{"compound": "cubic cesium cobalt fluoride (Cs3CoF6)", "space_group": "Fm-3m", "method": "r2SCAN meta-GGA", "net moment [μB/atom]": 0.0}
{"compound": "tetragonal samarium platinum silicide (SmPt2Si2)", "space_group": "P4/nmm", "method": "r2SCAN meta-GGA", "bulk modulus [GPa]": 164}
{"compound": "YCuS2", "space_group": "P3m1", "method": "r2SCAN meta-GGA", "net moment [μB/atom]": 0.0}
{"compound": "Tl2HgSiSe4", "space_group": "I-42m", "method": "r2SCAN meta-GGA", "electronic permittivity": 8.64}
{"compound": "monoclinic O3Rb2Te", "space_group": "C2/m", "method": "HSE06 hybrid DFT", "volume [Å³/atom]": 24, "measured": "volume 22.73 Å³/atom (diffraction)"}
{"compound": "cubic Au2HfAl intermetallic", "space_group": "Fm-3m", "method": "PBEsol, quasi-harmonic to first order", "mean linear thermal expansion at 300 K by PBEsol [10⁻⁶/K]": 12.5, "mean linear thermal expansion from 300 to 1000 K by PBEsol [10⁻⁶/K]": 12.8, "mean Grüneisen parameter at 300 K by PBEsol": 2.54}
{"compound": "trigonal K2O3Se", "space_group": "P-3", "method": "HSE06 hybrid DFT", "theoretical least direct gap [eV]": 5.99, "theoretical band gap with spin-orbit coupling [eV]": 5.76, "density [g/cm³]": 2.93, "energy above competing phases [meV/atom]": -79, "measured": "K2O3Se (phase not stated): density 2.851 g/cm³"}
{"compound": "hexagonal zirconium beryllium boride (ZrBeB)", "space_group": "P-6m2", "method": "r2SCAN meta-GGA", "density [g/cm³]": 5.23, "energy above competing phases [meV/atom]": 19, "cohesive energy [eV/atom]": 5.86, "states at Fermi level [per eV per atom]": 0.35}